Simulation summary

* Cd3MgTe4 in Amm2: HSEsol theoretical minimum direct energy gap 1.83 eV, theoretical SOC-corrected band gap 1.54 eV, calculated density 5.34 g/cm3, formation energy ΔEcp relative to the most competing phases 2 meV atom⁻¹
* Tl2I3O9 in P-1: HSE06 theoretical minimum direct energy gap 3.07 eV, theoretical SOC-corrected band gap 2.95 eV
* Cu2CaO3 in Pmmn: r2SCAN+rVV10 theoretical minimum direct energy gap 1.20 eV
* Co(SCN)2 in C2/m: r2SCAN+U+rVV10 theoretical minimum direct energy gap 2.08 eV [expt.: band gap 3.2 eV (powder, diffuse reflectance)]
* Sm2As4O9 in P-1: HSE06 (remark: 4f levels left out) theoretical minimum direct energy gap 4.55 eV
* BaGa2O4 in P21/c: HSE06 theoretical minimum direct energy gap 5.03 eV
* NiCaF6 in R-3: HSE06 theoretical minimum direct energy gap 4.46 eV
* Ho2CaO4 in Fd-3m: HSE06 (remark: 4f levels left out) theoretical minimum direct energy gap 5.75 eV
* Hg2TeS in Pna21: HSE06 theoretical minimum direct energy gap 0.21 eV, theoretical SOC-corrected band gap 0.06 eV
* ZrLa2O5 in Pnma: r2SCAN theoretical minimum direct energy gap 4.29 eV
* HgTl2SiSe4 in I-42m: HSE06 theoretical minimum direct energy gap 1.43 eV, theoretical SOC-corrected band gap 1.21 eV
* BaTe3 in P-421m: r2SCANh theoretical minimum direct energy gap 1.65 eV, theoretical SOC-corrected band gap 1.51 eV, calculated density 5.96 g/cm3, formation energy ΔEcp relative to the most competing phases 7 meV atom⁻¹
* Sc2Ba3O5F2 in I4/mmm: HSE06 theoretical minimum direct energy gap 5.71 eV, theoretical SOC-corrected band gap 5.48 eV
* NdHfSbO6 in P312: HSE06 (remark: 4f levels left out) theoretical minimum direct energy gap 5.42 eV
* Na5CsTe3 in Cmcm: HSE06 theoretical minimum direct energy gap 2.74 eV
* Ta3SI4Cl3 in P3m1: HSE06+D3 theoretical minimum direct energy gap 1.70 eV, theoretical SOC-corrected band gap 1.65 eV, calculated density 6.94 g/cm3, formation energy ΔEcp relative to the most competing phases 5 meV atom⁻¹
* Zn2SnO4 in P4122: HSE06 theoretical minimum direct energy gap 3.28 eV, calculated density 6.40 g/cm3 [expt.: Zn2SnO4 (spinel, Fd-3m): density 6.393 g/cm³ (X-ray density)]
* Sr2MnSn2O8 in C2/m: HSE06 theoretical minimum direct energy gap 4.36 eV
* SrSiTeO6 in P312: HSE06 theoretical minimum direct energy gap 5.72 eV
* Pb2Ca5SrBr16 in Cm: HSEsol theoretical minimum direct energy gap 4.93 eV, calculated density 3.84 g/cm3, formation energy ΔEcp relative to the most competing phases 15 meV atom⁻¹
* V8Ti3MnO28 in R-3: HSE06 theoretical minimum direct energy gap 3.26 eV
* zircon (ZrSiO4): PBE0 theoretical minimum direct energy gap 7.56 eV, calculated density 4.66 g/cm3, formation energy ΔEcp relative to the most competing phases -22 meV atom⁻¹ [expt.: density 4.7 g/cm³ (zircon, 298 K)]
* KGeON in Pca21: HSE06 theoretical minimum direct energy gap 4.44 eV, theoretical SOC-corrected band gap 4.44 eV
* PdNdKO3 in C2/m: r2SCAN (remark: 4f levels left out) theoretical minimum direct energy gap 1.20 eV